{"compound": "LaFeF₆", "space_group": "R3̄, #148", "method": "r2SCAN+U", "shear modulus [GPa]": 40, "Young's modulus [GPa]": 104}
{"compound": "Li22BeCl24", "space_group": "P-42m", "method": "DFT (r2SCAN)", "energy of formation [eV per atom]": -2.0}
{"compound": "In₄TeSe₂", "space_group": "Pnnm, #58", "method": "r2SCAN+rVV10", "volume [Å³ per atom]": 29}
{"compound": "BaSiO3", "space_group": "P212121", "method": "r2SCAN0", "static permittivity": 12, "experimental value": "static permittivity = 11.1 (polycrystal, 92.4% dense, Hakki-Coleman resonator)"}
{"compound": "HgAl2SnAs4", "space_group": "I-42m", "system": "temperature: 300, grain: 50", "method": "hybrid DFT (HSE06)", "lattice thermal conductivity in its best direction at 300 K by the Boltzmann equation in HSE06 [W/(m K)]": 7.35, "mean lattice thermal conductivity with one isotope of each element at 300 K by the Boltzmann equation in HSE06 [W/(m K)]": 6.69, "share of the heat-carrying phonons' scattering that is by four-phonon collisions at 300 K by the Boltzmann equation in HSE06 [%]": 17.1, "free path beyond which half of the heat is carried at 300 K by the Boltzmann equation in HSE06 [nm]": 85.5, "lattice thermal conductivity along a at 300 K by the Boltzmann equation in HSE06 [W/(m K)]": 7.35, "lattice thermal conductivity along b at 300 K by the Boltzmann equation in HSE06 [W/(m K)]": 7.35}
{"compound": "Sr10(AsO4)6(O2)", "space_group": "P-3", "method": "DFT (r2SCAN)", "density [g/cm³]": 4.54, "energy above competing phases [meV/atom]": -5, "cohesive energy [eV/atom]": 5.09}
{"compound": "Mg2Sc3AlS8", "space_group": "R-3m", "method": "DFT (r2SCAN)", "energy of formation [eV per atom]": -1.9}
{"compound": "V₃B₇O₁₃I", "space_group": "F4̄3c, #219", "method": "r2SCAN+U", "shear modulus [GPa]": 101, "Young's modulus [GPa]": 251}